Simulation summary

Crystal  Space group  System  Functional  Remark  Calculated E$_{g}$ (direct) [eV]  lab value
M'-type O$_{4}$TaY  -  +1% equibiaxial strain in (010)  PBE  -  4.407  unstrained O4TaY (C2/c): optical gap = 5.0 eV (single crystal, absorption edge from Tauc plots of polarized transmittance)
SSeSn$_{2}$  #38  -  HSE03  doubtful: the k-points may have missed a band edge, or a crossing of bands  0.905  -
Rb2BiCuCl6  Fm-3m  -  HSE06  -  3.200  -
O$_{4}$SiTi  #109  -  r2SCAN0  -  4.490  -